Computed values

In experiments on undoped ScNbO4 (monoclinic wolframite-type, P2/c), the band gap is 4.8 eV (powder, UV-vis diffuse reflectance). Y on the Nb site in monoclinic wolframite ScNbO4 (1 in 4) was studied in DFT-PBEsol, where its computed max. energy gap near EF equals 3.377 eV and its computed E_gap (HOMO-LUMO) equals 0.000 eV.
Cu on the Ni site in Co2Pd3Ni (Cm) (1 in 6) was studied in DFT-HSE06, where its density of states within about 0.4 eV of the Fermi energy equals 0.328 states/eV per atom and its spin polarization near the Fermi level equals -27.00 %.
A slab cut parallel to the (10-11) plane of Ta5Nb2Ni6 (about 8 Å thick (on the ordered crystal's own axes), with Ti for the outermost Nb) was studied in DFT-HSE06, where its density of states within about 0.2 eV of the Fermi energy equals 0.552 states/eV per atom, its spin polarization near the Fermi level equals 2.35 % and its max. atomic spin moment ms equals 1.319 Bohr magnetons.
Ni4Cu3Zn(100) (I4/mmm) (7.9 Å film) was studied in DFT-r2SCAN (remark: doubtful: the cells may be in different spin or electronic states, so their differences needn't come from the stated change), where its work function equals 4.9 eV.
ZnHg7Se4Te4 (P3m1) was studied in DFT-PBEsol, where its heat of formation equals -0.2 eV/atom.
Within r2SCAN+D3(BJ)-ATM, a neutral Ag-site vacancy (site 1 of 2) in Ag2ZnAsS4 (I-4) (32-atom cell) is found to have a density of states within about 0.4 eV of the Fermi energy of 0.308 states/eV per atom.
Within HSEsol, Sn on the Al site in HfPdAgAl (F-43m) (1 in 8) is found to have a density of states within about 0.4 eV of the Fermi energy of 0.274 states/eV per atom.
Within DFT (LDA), TaRu3Ge2(101) (P4/mmm) (11.4 Å film) is found to have a density of states within about 0.2 eV of the Fermi energy of 0.551 states/eV per atom.
Tl2ZrSe3 (P21/m) was studied in DFT-PBEsol, where its computed bandgap equals 0.2 eV.
TiW2 (I4/mmm) was studied in WC, where its density of states within about 0.2 eV of the Fermi energy equals 0.974 states/eV per atom and its average vF equals 4.279 10⁵ m/s.
A neutral Te-on-Ge antisite in CoGeTe (Pbca) (24-atom cell) was studied in DFT-r2SCAN (remark: doubtful: the moment doesn't fit the electron count, so bands are partly filled on this k-mesh), where its net μ_spin per cell equals 1.666 Bohr magnetons and its max. atomic spin moment ms equals 0.650 Bohr magnetons.
Within vdW-DF3-opt2, a neutral Ta-on-Mo antisite (site 1 of 4) in TaMo4CN4 (P3m1) (40-atom cell) is found to have a density of states within about 0.4 eV of the Fermi energy of 0.386 states/eV per atom.
Within BLYP, Ba2Zn3HgAl2Ge2 (C2) (remark: doubtful: it includes the strain energy of another functional's geometry) is found to have an alloy formation enthalpy from the Imm2 parent compounds BaZn2AlGe and BaHg2AlGe of -14.92 meV per atom.
Te on the P site in Ta4CoP (I422) (1 in 4) was studied in r2SCAN+SOC, where its ΔE_sub equals 3.6 eV.
Pb6Sn2Te3SSe4 (Cm) was studied in DFT (LDA) (remark: doubtful: it includes the strain energy of another functional's geometry), where its heat of formation equals -0.5 eV/atom.
CdHg4Se3Te2 (Imm2) was studied in Stillinger-Weber (force field), where its shear modulus (VRH average) equals 17.93 GPa, its Young's modulus E in the Hill approximation equals 47.76 GPa, its Poisson's ratio (Voigt–Reuss–Hill average) equals 0.332, its speed of sound (longitudinal, polycrystalline) equals 3.038 km/s, its polycrystalline transverse sound velocity equals 1.524 km/s and its Debye characteristic temperature from elastic data equals 163.3 K.
Pb3ZnSTeSe2 (Amm2) was studied in DFT-HSE06 (remark: doubtful: it relaxed to a cell whose proportions differ from the given one's by over 8%), where its effective mass of electrons equals 0.30 m_e.
Ni on the Cu site in Y2CuAl3 (P3m1) (1 in 4) was studied in DFT-r2SCAN, where its density of states within about 0.4 eV of the Fermi energy equals 0.515 states/eV per atom.
V3MnGa2C2 (P3m1) was studied in DFT-PBEsol, where its elastic stiffness constant C13 equals 128.4 GPa, its elastic stiffness constant C33 equals 313.9 GPa, its elastic stiffness constant C44 equals 140.5 GPa, its max. atomic spin moment ms equals 1.457 Bohr magnetons and its Poisson's ratio (Voigt–Reuss–Hill average) equals 0.232.
Within DFT (LDA), BaMg2S3 (Immm) is found to have a computed max. energy gap near EF of 1.810 eV and a computed E_gap (HOMO-LUMO) of 1.810 eV.
YCuMnGe2 (I-4m2) was studied in DFT-r2SCAN, where its lattice parameter a equals 4.052 Å and its c lattice constant equals 10.62 Å.
Within PET-OMat-S (machine-learned potential), S substituting for P in TiPt5P (P4/mmm) (1 in 4) is found to have a ΔE_sub of 2.0 eV.
Within DFT-HSE06, RbK2P (Fm-3m) is found to have a lattice parameter a of 8.032 Å, a volumetric mass density of 2.495 g/cm^3, an average nearest-neighbor distance of 3.478 Å and a minimum interatomic distance of 3.478 Å.
orthorhombic LaYbO3(100) (Pnma) (9.0 Å film) was studied in DFT-PBEsol, where its surface formation energy equals 1.1 J/m2.